Simulation summary

monoclinic Cs3Ag2AuCl6 (space group C2/m) was studied in HSE, where its calculated band gap equals 4.82 eV.
Within rVV10, 1T-palladium disulfide (in the PdSe2 lattice) (remark: without LO-TO splitting) is found to have a highest optical phonon frequency at Γ of 279 cm-1. Experimentally, PdS2 (Pbca) has a highest zone-centre phonon of 482 cm⁻¹ (film, 10 nm, polarized Raman).
cubic HgMg3Se4 (space group P-43m) was studied in r²SCAN, where its V/N equals 27.0 Å3/atom.
rhombohedral GdRhH6 (space group R-3m) was studied in revM06, where its total magnetic moment per atom equals 0.88 μB per atom.
Within optB88-vdW, tetragonal BaAgSi3 (space group I4mm) is found to have a V/N of 21.8 Å3/atom.
Within GGA-PBEsol, tetragonal InB3As2Sb2 (space group P-4m2) (remark: without LO-TO splitting) is found to have a highest optical phonon frequency at Γ of 608 cm-1.
Within HISS, orthorhombic Be2PN3 (space group Cmc2_1) (under uniaxial strain of -0.75% in the [001] direction) is found to have a calculated band gap of 7.14 eV.
Fe3Co4Ge (space group P4/mmm) (at 4 GPa) was studied in PET-OMat-S (machine-learned potential) (remark: without LO-TO splitting), where its highest optical phonon frequency at Γ equals 300 cm-1.
Within GGA-PBEsol, cubic La3YO (space group Pm-3m) (at a pressure of 2 GPa) is found to have a lowest zone-center optical phonon frequency (negative if imaginary) of 90.33 cm-1.
orthorhombic VNO2F6 (space group Cmmm) (at a pressure of 4 GPa) was studied in rVV10 (remark: doubtful: it relaxed to a cell whose proportions differ from the given one's by over 8%; without LO-TO splitting), where its highest optical phonon frequency at Γ equals 2329 cm-1.
ReMo2Se2Te4 (space group P-6m2) was studied in r²SCAN+rVV10, where its theoretical density equals 7.743 g/cm^3, its nearest-neighbor distance averaged over all atoms equals 2.649 Å, its a equals 3.498 Å, its c-axis length equals 21.18 Å and its avg. NN distance at the Re site (6 neighbors) equals 2.522 Å.
NaGaGeSe4 (space group I-4) was studied in HSE, where its formation energy per atom equals -0.71 eV per atom.